DFT results

Task: estimate the PBEsol result for K2PdF4 in P4/mmm, #123.
Answer: density 3.420 g/cm³, mean distance to the nearest neighbour 2.189 Å, lattice constant a 6.055 Å, lattice constant c 3.451 Å and mean distance from the F site to its first shell of neighbours 1.962 Å

Task: estimate the rigid-ion Morse (force field) result for BaSrTi2O6 in P4/mmm, #123 (+1.5% biaxial strain in (001), no Poisson relaxation).
Answer: energy relative to the unstrained cell 6.087 meV/atom and mean in-plane stress, positive in tension 5.016 GPa

Q: What does PBE+U give for Ba4Co6SeO16 in Fmm2?
A: The volume is 18 Å³ per atom.

Task: estimate the revPBE result for ZrTaNbN3 in C2/c, #15.
Answer: density of states within about 0.4 eV of the Fermi level 0.345 states/eV per atom

Task: estimate the SCAN result for O3-NaCoO2 (under 10 GPa) (remark: doubtful).
Answer: electron effective mass 1.22 electron masses

Task: estimate the optB88-vdW result for Cd2ZnS3 in I-4m2, #119 (-1.5% isotropic strain within the (001) plane).
Answer: calculated band gap 1.1 eV

Task: estimate the PBEsol result for chalcopyrite CuGaSe2 in I-42d, #122 (-0.8% isotropic strain within the (001) plane).
Answer: strain normal to the (001) plane 0.979 %

Q: What does rev-vdW-DF2 give for SnMgS2 in P4mm (at 4 GPa)?
A: The lattice constant a is 4.800 Å, the lattice constant c is 14.83 Å, the density is 4.026 g/cm³, the mean distance to the nearest neighbour is 2.553 Å and the mean distance from the S site to its 4 nearest neighbours is 2.597 Å.

Q: What does PBEsol give for Mg2ZrTiO6 in I4mm, #107?
A: The lowest optical phonon at the zone centre (negative if imaginary) is -159.5 cm⁻¹.

Task: estimate the PBE+D3(BJ) result for ReMoS2Se2 in R3m.
Answer: density 7.623 g/cm³, mean distance to the nearest neighbour 2.438 Å, lattice constant a 3.186 Å, lattice constant c 37.49 Å and mean distance from the Re site to its 6 nearest neighbours 2.473 Å

Q: What does PBE+D3(BJ) give for Ti2P2As3I3 in Cm, #8?
A: The lattice constant a is 6.901 Å, the lattice constant b is 11.10 Å, the lattice constant c is 6.642 Å, the density is 5.215 g/cm³, the mean distance to the nearest neighbour is 2.443 Å and the β of the conventional cell is 107.3 °.

Task: estimate the PBE result for CdCaO2 in P-4m2 (remark: doubtful).
Answer: hole mass (harmonic mean over directions) 2.194 m_e

Q: What does PBEsol give for PbSnSTe in R3m, #160?
A: The volume is 28 Å³ per atom.

Q: What does SevenNet-0 (machine-learned potential) give for paraelectric LiNbO3?
A: The lowest optical phonon at the zone centre (negative if imaginary) is -206.9 cm⁻¹.

Q: What does PET-MAD-S 1.6 (machine-learned potential) give for Ag2GaAlS4 in C2, #5?
A: The volume is 21 Å³ per atom.

Q: What does PET-OMat-S+D3(BJ) (machine-learned potential) give for In3Ga2AlP6 in P3m1, #156?
A: The volume is 23 Å³ per atom.

Q: What does LAK give for BaPbZr2O6 in Pmm2, #25 (+3% biaxial strain in (001), no Poisson relaxation)?
A: The energy relative to the unstrained cell is 25.53 meV/atom and the mean in-plane stress, positive in tension is 8.686 GPa.

Task: estimate the GW (G0W0@PBE) result for rock-salt NaCl in Fm-3m (at 2 GPa).
Answer: calculated smallest direct gap 8.406 eV
Experimentally, NaCl (NaCl type, Fm-3m) at ambient pressure has a band gap of 8.5 eV.

Q: What does SevenNet-0+D3(BJ) (machine-learned potential) give for Sn2PtS5Se in Cm, #8 (+1% isotropic strain within the (100) plane)?
A: The energy relative to the unstrained cell is 0.926 meV/atom and the mean in-plane stress, positive in tension is 0.698 GPa.

Task: estimate the TPSS result for cubic perovskite PbZrO3.
Answer: electron effective mass 0.27 electron masses

Q: What does r2SCAN+D3(BJ) give for B1 LiCl (-1% isotropic strain within the (001) plane) (remark: doubtful; without LO-TO splitting)?
A: The highest zone-center phonon is 292 cm⁻¹.
As measured, LiCl (Fm-3m) has a highest zone-centre phonon of 201 cm⁻¹ (film, far-infrared transmission).

Q: What does PET-OMat-S (machine-learned potential) give for MnFe2Ni9 in P4/mmm?
A: The shear modulus (Hill average) is 93.90 GPa, the Young's modulus (Hill average) is 237.4 GPa, the elastic constant C11 is 241.7 GPa, the elastic constant C12 is 129.6 GPa, the elastic constant C13 is 131.4 GPa and the elastic constant C33 is 241.8 GPa.

Task: estimate the PBE+rVV10L result for AgCuSn in I4mm, #107 (under 16 GPa).
Answer: volume 16 Å³ per atom

Task: estimate the PET-OMat-S (machine-learned potential) result for hcp Cu in P63/mmc (+2.4% biaxial strain in the (11-20) plane, other dimensions held).
Answer: energy relative to the unstrained cell 12.65 meV/atom and mean in-plane stress, positive in tension 6.729 GPa

Task: estimate the MACE-MPA-0 (machine-learned potential) result for MnFe2PdNi8 in Pmmm, #47.
Answer: volume 12 Å³ per atom

Q: What does LDA give for Cr2In in I4/mmm (+3.6% shear strain between [100] and [001])?
A: The density of states within about 0.2 eV of the Fermi level is 0.934 states/eV per atom, the mean Fermi velocity is 2.751 10⁵ m/s, the energy relative to the unstrained cell is 5.418 meV/atom and the shear stress is 3.481 GPa.

Task: estimate the MACE-MPA-0 (machine-learned potential) result for hcp Ir in P63/mmc, #194 (-1.5% isotropic strain within the (11-20) plane).
Answer: energy relative to the unstrained cell 13.54 meV/atom and mean in-plane stress, positive in tension -10.18 GPa

Task: estimate the PBEsol result for LaFeO3 in R-3c (spins alternating (0001) planes) (remark: doubtful).
Answer: energy relative to the ferromagnetic start 73.84 meV per Fe atom

Q: What does SCAN give for LaYAl2O6 in I-42m, #121 (remark: doubtful: it includes the strain energy of another functional's geometry)?
A: The formation energy is -3.7 eV per atom.

Q: What does PBEsol give for tetragonal PbTiO3 in P4mm (remark: without LO-TO splitting)?
A: The highest zone-center phonon is 653 cm⁻¹.
Experiment gives it a highest zone-centre phonon of 626.8 cm⁻¹ (tetragonal perovskite, ceramic, 300 K, unpolarised Raman).

Q: What does MACE-MPA-0 (machine-learned potential) give for Ni3CuIn2 in P-6m2?
A: The volume is 14 Å³ per atom.

Task: estimate the PET-OMat-S (machine-learned potential) result for AlRu in R-3m, #166.
Answer: volume 14 Å³ per atom
When AlRu (Pm-3m) is measured, the volume is 13.39 Å³/atom (diffraction).